DFT results

When ScCrF<sub>5</sub> (space group C2/c, monoclinic) is calculated with r2SCAN+U+rVV10, the formation energy is -3.56 eV per atom.

We ran DFT-r2SCAN on Y2Pt3Al (space group Immm) and found that its magnetic moment is 0.00 μB per atom.

When Sc3Zr2Pt3 (space group P63/mcm) is calculated with DFT-r2SCAN, the density is 9.50 g/cm³, the energy above competing phases is 55 meV/atom, the cohesive energy is 6.07 eV/atom and the states at Fermi level is 1.04 per eV per atom.

When CsCuHfSe<sub>3</sub> (space group Cmcm, orthorhombic) is calculated with DD-r2SCANH with spin-orbit coupling, the calculated band gap is 1.34 eV. Experimentally, CsCuHfSe3 (Cmcm) has a band gap of 1.2 eV (powder, diffuse reflectance).